Simulation summary

| formula | symmetry | system | method | remark | formation energy [eV/atom] | experiment |
|---|---|---|---|---|---|---|
| Cs2I6KV | Fm-3m, No. 225 | - | MACE-MPA-0 (machine-learned potential) | - | -1.24 | - |
| SnGe<sub>4</sub>Se<sub>5</sub> | No. 71 | - | PET-MAD-S 1.6 (machine-learned potential) | - | -0.18 | - |
| Ca<sub>2</sub>Rh<sub>3</sub>Pt | No. 166 | - | PBEsol | - | -0.54 | - |
| TaNi<sub>3</sub> | No. 221 | - | HSE06 | - | -0.09 | - |
| Hf<sub>3</sub>Zr<sub>3</sub>Ge<sub>2</sub>Si | No. 189 | - | LDA | doubtful: it includes the strain energy of another functional's geometry | -0.69 | - |
| Zn2HgS3 | P1 | - | HSE06 | - | -0.55 | - |
| RbClF<sub>6</sub> | No. 166 | - | BEEF-vdW | - | -1.27 | - |
| Mn<sub>5</sub>InAl<sub>4</sub> | No. 123 | - | r2SCAN | doubtful: it includes the strain energy of another functional's geometry | -0.21 | - |
| TiAl3-type InPd<sub>3</sub> | No. 139 | - | PET-OMat-S (machine-learned potential) | - | -0.46 | - |
| Al<sub>4</sub>NP<sub>2</sub>As | No. 156 | - | PBEsol | - | -0.51 | - |
| La<sub>3</sub>Pd<sub>4</sub>Cu<sub>4</sub> | No. 71 | - | OFR2 | - | -0.51 | - |
| SrGaAlSe4 | P4/nbm | - | PBEsol | - | -1.14 | - |
| CO<sub>2</sub> phase III | - | - | LDA | doubtful: it includes the strain energy of another functional's geometry | -1.41 | - |
| Mo<sub>4</sub>SeTe<sub>7</sub> | No. 156 | - | r2SCAN+rVV10 | - | -0.35 | - |
| Ga<sub>4</sub>SnSb<sub>2</sub>Te | No. 42 | - | r2SCAN+D3(BJ) | - | -0.17 | - |
| SrIrRu | Imma | - | LDA | doubtful: it includes the strain energy of another functional's geometry | 0.03 | - |
| YTi<sub>2</sub>Co<sub>2</sub> | No. 139 | - | TM | doubtful: it includes the strain energy of another functional's geometry | -0.21 | - |
| Ti<sub>4</sub>ZrTe<sub>10</sub> | No. 164 | - | rev-vdW-DF2 | - | -0.75 | - |
| In<sub>2</sub>HgTe<sub>2</sub> | No. 11 | - | SCAN+rVV10 | doubtful: it includes the strain energy of another functional's geometry | -0.22 | - |
| CdLi<sub>5</sub> | No. 189 | - | BEEF-vdW | - | -0.12 | - |
| Y3Pd2Cd | P4/mmm | - | optB86b-vdW | doubtful: it includes the strain energy of another functional's geometry | -0.72 | - |
| LaNiSn<sub>2</sub> | No. 63 | - | r2SCAN | - | -0.71 | - |
| Mo<sub>2</sub>ZrTiSi<sub>4</sub> | No. 6 | - | PBEsol | - | -0.57 | - |
| Cd<sub>4</sub>ZnSe<sub>3</sub>STe | No. 5 | C2-ordered, unlike-pair fraction 50% | HSE06 | - | -0.72 | - |
| Sr<sub>3</sub>Ga<sub>2</sub>Se<sub>6</sub> | No. 139 | - | TM | - | -1.30 | - |
| C4H10N2O4 | P21/c | - | rVV10 | - | -0.66 | formation enthalpy = -528.4 kJ/mol for C2H5NO2 (298.15 K, Active Thermochemical Tables evaluation) |
| C4Br6 | C2/m | - | r2SCAN+D3(BJ) | - | 0.25 | - |
| Na<sub>2</sub>SiMoN<sub>4</sub> | No. 82 | - | HSE06 | - | -0.63 | - |
| TiW<sub>2</sub>TaC<sub>4</sub> | No. 10 | - | BEEF-vdW | - | -0.34 | - |
| In3GeBi | P21/m | - | r2SCAN | - | 0.10 | - |
| MgScBi | No. 129 | - | r2SCAN | - | -0.47 | - |
| Ba<sub>3</sub>SrPo<sub>4</sub> | No. 221 | - | PBEsol | - | -1.53 | - |